Calculated properties

chalcopyrite MgSiP2
functional: PBEsol
average volume per atom: 21 A^3/atom
observed: volume = 20.65 Å³/atom (diffraction)

ZrMoZn4 (space group F-43m), +0.5% biaxial strain in the (111) plane
functional: PBEsol
remark: without LO-TO splitting
highest Γ-point phonon frequency: 325 cm-1

Mg2Sn2P3As (space group C2), +0.75% biaxial strain in the (001) plane
functional: r2SCAN
average volume per atom: 26 A^3/atom

Mg2Cd4S3Se3 (space group Cm), on the lattice of Mg2Pb4S3Se3
functional: GW (G0W0 from r2SCAN)
calculated band gap: 1.5 eV

Sr6SnPbNF (space group F-43m)
functional: SG4
average volume per atom: 28 A^3/atom

SrMgAg (space group P4/nmm)
functional: PBEsol
remark: without LO-TO splitting
highest Γ-point phonon frequency: 228 cm-1

SiBr2Cl (space group C2/m)
functional: HSE06+D3
lattice parameter a: 6.581 angstrom
length of lattice vector b: 11.78 angstrom
lattice parameter c: 7.530 angstrom
ρ: 2.642 g/cm³
average nearest-neighbor distance ⟨dNN⟩: 2.114 angstrom
conventional unit cell angle β: 105.9 °

Pd2InTi (space group P4/mmm)
functional: r2SCAN
softest optical mode frequency at q = 0 (negative if unstable): 91.29 cm-1

Li4NI (space group R-3m)
functional: LDA
electron effective mass m*: 0.37 mₑ

L12 PtPd3
functional: mBEEF
average volume per atom: 15 A^3/atom

TaMoAu (space group Cmmm)
functional: HSE06
N(E) within ~0.4 eV of EF: 0.459 states/eV per atom
maximum zone-centre vibrational frequency of the computational cell: 253.6 cm-1

SrMgAsBr (space group P4/nmm)
functional: LDA
mh* (harmonic average over directions): 1.025 mₑ

Sr3TiAl2O9 (space group P-3m1), +1% biaxial strain in the (0001) plane
functional: vdW-DF-cx
N(E) within ~0.4 eV of EF: 0.568 states/eV per atom

In3Ga3As2Sb4 (space group Pmm2)
functional: r2SCAN
lattice parameter a: 4.377 angstrom
length of lattice vector b: 4.377 angstrom
lattice parameter c: 18.64 angstrom
ρ: 5.536 g/cm³
average nearest-neighbor distance ⟨dNN⟩: 2.656 angstrom

KB3S5 (space group P1)
functional: PBEsol
softest optical mode frequency at q = 0 (negative if unstable): 66.93 cm-1
average high-frequency dielectric constant: 4.436
n_avg (long-wavelength limit, mean over directions): 2.106

Y3Zn2In (space group P4/mmm)
functional: GAM
softest optical mode frequency at q = 0 (negative if unstable): 84.93 cm-1